{"compound": "W3SnS4Se4", "space_group": "No. 6", "system": "P_{S} (site 1 of 4), 1 of 8 replaced", "method": "r²SCAN+D3(BJ)", "lattice constant a [Å]": 5.985, "lattice constant b [Å]": 3.325, "lattice constant c [Å]": 12.46, "mean distance from the doped site to its 3 nearest neighbours [Å]": 2.415, "change in volume per atom [%]": -0.229}
{"compound": "Chevrel-phase Mo3Se4", "system": "Au_{Mo}, 1 of 12 replaced", "method": "DFT (r2SCAN)", "lattice constant a [Å]": 9.811, "lattice constant c [Å]": 11.15, "mean distance from the doped site to its 9 nearest neighbours [Å]": 2.748, "change in volume per atom [%]": -1.449}
{"compound": "HfIr2In", "space_group": "I4/mmm", "method": "DFT (r2SCAN)", "lattice constant a [Å]": 4.316, "lattice constant c [Å]": 7.237}
{"compound": "BaCuPS4", "space_group": "I-4", "system": "Ni substituting for Cu, 1 in 4", "method": "DFT (r2SCAN)", "lattice constant a [Å]": 6.838, "lattice constant c [Å]": 7.761, "mean distance from the doped site to its 4 nearest neighbours [Å]": 2.231, "change in volume per atom [%]": -1.350}
{"compound": "Ga4Al2As3Sb3", "space_group": "No. 156", "method": "DFT (r2SCAN)", "lattice constant a [Å]": 4.183, "lattice constant c [Å]": 20.52}
{"compound": "Sn2SiGeO8", "space_group": "No. 119", "method": "hybrid DFT (HSE06)", "lattice constant a [Å]": 6.508, "lattice constant c [Å]": 6.202, "density [g/cm³]": 5.893, "mean distance to the nearest neighbour [Å]": 1.748, "mean distance from Sn to its 4 nearest neighbours [Å]": 2.069}
{"compound": "Ba2MgB2O6", "space_group": "No. 166", "method": "DFT-PBEsol", "lattice constant a [Å]": 5.331, "lattice constant c [Å]": 16.34, "expt.": "a = 5.343, c = 16.52 Å (X-ray diffraction)"}
{"compound": "GeSe2", "space_group": "I-42d", "system": "Si substituting for Ge, 1 in 16", "method": "DFT (r2SCAN)", "lattice constant a [Å]": 5.956, "lattice constant c [Å]": 9.507, "mean distance from the doped site to its 4 nearest neighbours [Å]": 2.286, "change in volume per atom [%]": -0.376}
{"compound": "Cu2I3", "space_group": "No. 9", "system": "Zn_{Cu} (site 2 of 2), 1 of 12 replaced", "method": "DFT (r2SCAN)", "lattice constant a [Å]": 7.284, "lattice constant b [Å]": 12.66, "lattice constant c [Å]": 7.219, "mean distance from the doped site to its 4 nearest neighbours [Å]": 2.628, "change in volume per atom [%]": 1.233}
{"compound": "AsNbO4", "space_group": "No. 2", "system": "Ni_{As}, 1 of 6 replaced", "method": "r²SCAN+rVV10", "remark": "doubtful: this method may have relaxed the cell to another structure than the given one", "lattice constant a [Å]": 5.067, "lattice constant b [Å]": 5.190, "lattice constant c [Å]": 6.022, "mean distance from the doped site to its 3 nearest neighbours [Å]": 1.959, "change in volume per atom [%]": -10.20}
{"compound": "Pb7SnS8", "space_group": "No. 123", "system": "P_{S} (site 3 of 4), 1 of 16 replaced", "method": "DFT (r2SCAN)", "lattice constant a [Å]": 5.928, "lattice constant c [Å]": 11.92, "mean distance from the doped site to its 6 nearest neighbours [Å]": 2.910, "change in volume per atom [%]": -0.894}
{"compound": "CaAu2Al", "space_group": "No. 166", "method": "DFT (r2SCAN)", "lattice constant a [Å]": 4.452, "lattice constant c [Å]": 15.15}
{"compound": "MgIn2GeN4", "space_group": "No. 121", "method": "DFT (r2SCAN)", "lattice constant a [Å]": 4.839, "lattice constant c [Å]": 9.291}
{"compound": "HgZn5Te6", "space_group": "No. 146", "system": "As_{Te} (site 2 of 4), 1 of 12 replaced", "method": "DFT-PBEsol", "lattice constant a [Å]": 7.409, "lattice constant c [Å]": 21.35, "mean distance from the doped site to its 4 nearest neighbours [Å]": 2.406, "change in volume per atom [%]": -2.399}
{"compound": "Rb2PbSnF6", "space_group": "No. 146", "system": "Cl_{F} (next to 1 Sn), 1 of 24 replaced", "method": "DFT-PBEsol", "lattice constant a [Å]": 6.875, "lattice constant c [Å]": 15.41, "mean distance from the doped site to its nearest neighbour [Å]": 2.798, "change in volume per atom [%]": 2.763}
{"compound": "stannite Cu2CdSnSe4", "system": "P_{Cu}, x_P = 25%", "method": "DFT (r2SCAN)", "lattice constant a [Å]": 5.789, "lattice constant c [Å]": 12.23, "mean distance from the doped site to its 4 nearest neighbours [Å]": 2.632, "change in volume per atom [%]": 3.642}